Simulation summary

Compound; Symmetry; experiment; Theory; Atomic volume [Å^3/atom]
m-tantalum trisulfide; -; volume 18.55 Å³/atom (293 K, diffraction); r2SCAN+rVV10; 18.7
Ga2O4Sn; Ama2; -; HSE; 15.1
InNbPd6; P4/mmm; -; r²SCAN; 15.6
GeNaO5Sb; C2/c; volume 12.21 Å³/atom (diffraction); r2SCAN+rVV10; 12.2